First-principles data

[PBE] MoOSe in P4/nmm: calculated band gap = 0.00 eV
[HSE06] hexagonal-diamond Ge in P63/mmc, -1.5% uniaxial strain along [11-20]: calculated band gap = 0.33 eV
[PBE+D3] HgBa2CuO4 in P4/mmm, +1.5% uniaxial strain along [100]: calculated band gap = 0.00 eV
[HSE06@PBE] GaAl3P4 in Cm, on the lattice of GaAl3As4: calculated band gap = 2.45 eV
[HSE06@PBE] ordered Hf0.25Zr0.75O2 in Amm2, +1.5% uniaxial strain along [100], other dimensions held: calculated band gap = 6.03 eV
[r2SCAN+D3(BJ)] InGaSe2 in P3m1, +1.5% biaxial strain in the (0001) plane, other dimensions held: calculated band gap = 0.71 eV
[GW (G0W0@LDA)] galena (lead(II) sulfide), +3% uniaxial strain along [110]: calculated band gap = 0.69 eV [experiment: unstrained PbS (Fm-3m): band gap 0.41 eV (powder, diffuse reflectance)]
[HSE06@PBE] InGaO3 in R32, +2.4% biaxial strain in the (0001) plane, other dimensions held: calculated band gap = 2.43 eV [experiment: unstrained InGaO3 (β-Ga2O3 type, C2/m): band gap 3.3 eV (approximate)]
[HSE06@PBE] alpha-silicon nitride, -0.5% biaxial strain in the (0001) plane: calculated band gap = 6.20 eV [experiment: unstrained Si3N4 (P31c): optical gap 5.6 eV (powder, diffuse reflectance edge)]
[PBE+D3(BJ)] CdHgBeTe3 in P3m1, +1.5% uniaxial strain along [1-100]: calculated band gap = 0.44 eV
[TPSS] SrAl2TiO6 in R32: calculated band gap = 1.90 eV
[HSEsol] indium(I) oxide in Pn-3m, at 2 GPa: calculated band gap = 0.00 eV
[GLLB-SC] GaAlPAs in P3m1, -1% biaxial strain in the (0001) plane: calculated band gap = 1.89 eV
[PBE+D3] CuC5As3H4S in P21, at 4 GPa: calculated band gap = 0.00 eV
[PBEsol] In2Ga2N3As in Pmm2: calculated band gap = 0.00 eV
[HSE06] BST50 in Amm2, -2.4% biaxial strain in the (001) plane: calculated band gap = 3.50 eV [experiment: Ba0.5Sr0.5TiO3 (alloy, Pm-3m): optical gap 3.05 eV (film, spin-coated at 5500 rpm on Si(100), annealed 850 C, reflectance Tauc plot)]